DFT results

PBEsol gives Si2V [I4/mmm] (remark: without LO-TO splitting) a top optical phonon of 405 cm⁻¹.

SevenNet-l3i5 (machine-learned potential) predicts that Cr2MoO9 [Cmmm] (remark: without LO-TO splitting) has a top optical phonon of 731 cm⁻¹.

Experimentally, unstrained GaSe (hexagonal layered (beta), P63/mmc) has a highest zone-centre phonon of 306.4 cm⁻¹ (single crystal, Raman scattering). PBE+D3(BJ) predicts that 2H β-GaSe (+1.6% (0001) biaxial strain) (remark: without LO-TO splitting) has a top optical phonon of 297 cm⁻¹.

EAM (force field) gives AlCoTi [P3m1] (remark: doubtful: it relaxed to a cell whose proportions differ from the given one's by over 8%; without LO-TO splitting) a top optical phonon of 276 cm⁻¹.

PET-OMat-S (machine-learned potential) gives L10 FePd [P4/mmm] (at p = 5 GPa) (remark: without LO-TO splitting) a top optical phonon of 264 cm⁻¹.

When MoS2 (P63/mmc) at ambient pressure is measured, the highest zone-centre phonon is 470 cm⁻¹ (300 K, infrared reflectivity). PBE+D3(BJ) gives 3R-MoS2 [R3m] (at p = 0.5 GPa) (remark: without LO-TO splitting) a top optical phonon of 464 cm⁻¹.

LDA predicts that FeAl [Pm-3m] (remark: without LO-TO splitting) has a top optical phonon of 368 cm⁻¹.

MACE-MPA-0 (machine-learned potential) predicts that S4SnZr [Imma] (same cell size and shape as TiSnS4) (remark: without LO-TO splitting) has a top optical phonon of 338 cm⁻¹.

r2SCAN gives CoSiV [F-43m] (+1% (001) biaxial strain) (remark: without LO-TO splitting) a top optical phonon of 373 cm⁻¹.

Experimentally, SZn (F-43m) has a highest zone-centre phonon of 277 cm⁻¹ (Raman scattering at room temperature). MACE-MPA-0 (machine-learned potential) predicts that zincblende SZn (remark: without LO-TO splitting) has a top optical phonon of 251 cm⁻¹.

PET-MAD-S 1.6 (machine-learned potential) gives B2 W0.5Mo0.5 [Pm-3m] (remark: without LO-TO splitting) a top optical phonon of 178 cm⁻¹.

GFN1-xTB (tight binding) gives In3PAs2 [Pmm2] (remark: without LO-TO splitting) a top optical phonon of 336 cm⁻¹.

PET-OMAD-S (machine-learned potential) predicts that Co2HfSi2 [I4/mmm] (+2.4% uniaxial deformation along [001]) (remark: without LO-TO splitting) has a top optical phonon of 504 cm⁻¹.

As measured, GeO2 (rutile, P42/mnm) at ambient pressure has a highest zone-centre phonon of 870 cm⁻¹ (single crystal, B2g, Raman). PET-MAD-S 1.6 (machine-learned potential) predicts that rutile GeO2 [P42/mnm] (at 6 GPa) (remark: without LO-TO splitting) has a top optical phonon of 873 cm⁻¹.

EAM (force field) gives NiAg [R-3m] (remark: without LO-TO splitting) a top optical phonon of 225 cm⁻¹.

SevenNet-l3i5 (machine-learned potential) gives AgCu2Pt [R3m] (remark: without LO-TO splitting) a top optical phonon of 239 cm⁻¹.

PBE gives C2MgSc2 [P-6m2] (+0.5% (0001) biaxial strain) (remark: without LO-TO splitting) a top optical phonon of 575 cm⁻¹.

LDA gives 4H-CGe (-1% (0001) biaxial strain) (remark: without LO-TO splitting) a top optical phonon of 802 cm⁻¹.

PET-OMAD-S (machine-learned potential) predicts that Ga2InP3 [P3m1] (remark: without LO-TO splitting) has a top optical phonon of 360 cm⁻¹.

PBE predicts that CdZnO2 [R3m] (+2% uniaxial strain along [0001]) (remark: without LO-TO splitting) has a top optical phonon of 507 cm⁻¹.

MACE-MPA-0 (machine-learned potential) gives F8InLiNi2 [I422] (remark: without LO-TO splitting) a top optical phonon of 490 cm⁻¹.

PBEsol predicts that ReO3-type O3W (-1.6% uniaxial deformation along [001]) (remark: without LO-TO splitting) has a top optical phonon of 641 cm⁻¹.

Measurements on unstrained O2Ti (anatase, I41/amd) find a highest zone-centre phonon of 639 cm⁻¹ (powder, Raman). rigid-ion Morse (force field) predicts that anatase O2Ti [I4_1/amd] (+1% uniaxial deformation along [001]) (remark: without LO-TO splitting) has a top optical phonon of 777 cm⁻¹.

MACE-MPA-0 (machine-learned potential) predicts that AgBSi [P6_3/mmc] (remark: doubtful: it relaxed to a cell whose proportions differ from the given one's by over 8%; without LO-TO splitting) has a top optical phonon of 700 cm⁻¹.